Ti3Mn3InSb in Amm2, +2.4% biaxial strain in the (001) plane by optB88-vdW (remark: doubtful) -> magnetic moment 0.56 Bohr magnetons per atom
InAlS₃ in P6₃/mmc, No. 194, P = 6 GPa by PBE -> cell length a 3.891 angstrom, lattice parameter c 15.06 angstrom, crystal density 4.003 g/cm3, mean nearest-neighbour (NN) spacing 2.386 angstrom, mean first-shell distance at the S site 2.310 angstrom
HfCoSi₂ in Pmma, No. 51 by PBE -> calculated band gap 0.00 eV
ordered Ge₀.₅Si₀.₅O₂ in F4̄3m, No. 216 by PBE+SOC (remark: doubtful) -> hole effective mass (harmonic mean over directions) 1.680 m₀
Ag₂CuSn in Pmm2, No. 25, biaxially strained by +1% in the (010) plane by PET-OMAD-S (machine-learned potential) -> V/N 16.9 Å3/atom
Ag₂AlGaSe₄ in Aem2, No. 39 by PBE -> enthalpy of formation -0.49 eV atom⁻¹
hcp Ti, +1.5% uniaxial strain parallel to [11̄00] by revPBE -> wavenumber of the lowest-lying optical phonon at the Brillouin zone centre (negative if imaginary) 135.9 1/cm
GeZrO₄ in P4̄m2, No. 115 by rigid-ion Morse (force field) -> V/N 10.9 Å3/atom [experiment: GeZrO4 (I41/a): volume = 10.41 Å³/atom (diffraction)]
Al₄TeSe₂S, two-dimensional (2D) nanosheet, +1% in-plane uniaxial strain perpendicular to the shortest lattice vector by PBEsol+D3 -> hole effective mass (harmonic mean over directions) 0.230 m₀, E_strain 0.539 meV atom⁻¹, uniaxial stress (tension positive) 0.657 N/m
Si2CGe in P3m1, +1.5% biaxial strain in the (0001) plane by PBEsol -> D(E) averaged from about 0.4 eV below to about 0.4 eV above E_F 0.168 states/eV per atom
TiCu₃O₄ in P2/m, No. 10, P = 3 GPa by PBEsol -> magnetic moment 0.12 Bohr magnetons per atom
Ba2Zr2Ti3O12 in R-3, +1.5% uniaxial strain along [11-20] by rigid-ion Morse (force field) -> V/N 13.3 Å3/atom
ZnSiO3 in R32, +2% biaxial strain in the (0001) plane, other dimensions held by PBE -> electron effective mass 0.28 m₀
Li2CuSb in F-43m, +2% biaxial strain in the (001) plane, other dimensions held by PBEsol -> E_strain 4.222 meV atom⁻¹, half-trace of the in-plane stress tensor (compression negative) 2.330 GPa
BiScO3 in Pmm2 by PBE+D3(BJ) -> enthalpy of formation -2.27 eV atom⁻¹
21R-SiC in R3m, No. 160, +1.5% uniaxial strain parallel to [0001] by GFN1-xTB (tight binding) -> calculated minimum direct energy gap 2.957 eV [experiment: unstrained SiC (3C, F-43m): smallest direct gap = 6.0 eV (298 K)]